DFT results

We ran AM05 on the Pd-Cu compound PdCu3 (Pmm2, no. 25) and found that its volume is 12.3 Å³/atom. As measured, PdCu3 (P4/mmm) has a volume of 12.50 Å³/atom (diffraction).
We ran HISS on MoHfSi2C4 (P3m1, no. 156) and found that its volume is 12.1 Å³/atom.
We ran HSE06 hybrid DFT on the Ca-Co-Au compound Ca2Co3Au (R-3m, no. 166) (+1% biaxial strain in the (10-10) plane) and found that its net moment is 0.73 μB/atom.
When Mn2CoPt9 (P-3m1) is calculated with DFT (PBEsol) (remark: not the ground state), the elastic constant C13 is 166.0 GPa, the elastic constant C33 is 421.9 GPa, the elastic constant C44 is 90.21 GPa, the largest spin moment on one atom is 3.745 μB, the Poisson's ratio (Hill average) is 0.320 and the longitudinal speed of sound in a polycrystal is 4.611 km/s.
When the Y-Hf-Ir-Zn compound YHfIrZn (F-43m, no. 216) is calculated with MACE-MPA-0 (machine-learned potential), the energy of formation is -0.51 eV/atom.
We ran DFT (PBEsol) on Ta2SrBaN2S4 (I4mm, no. 107) and found that its computed band gap is 0.00 eV.
When HgPb3STe3 (R3m, no. 160) is calculated with r2SCAN meta-GGA, the density is 8.283 g/cm³, the mean distance to the nearest neighbour is 3.096 Å, the lattice constant a is 4.453 Å, the lattice constant c is 43.33 Å and the mean distance from the Hg site to its 6 nearest neighbours is 3.079 Å.
When K3La3S3TeSe2 (Cm) is calculated with MACE-MPA-0 (machine-learned potential), the bulk modulus is 29 GPa.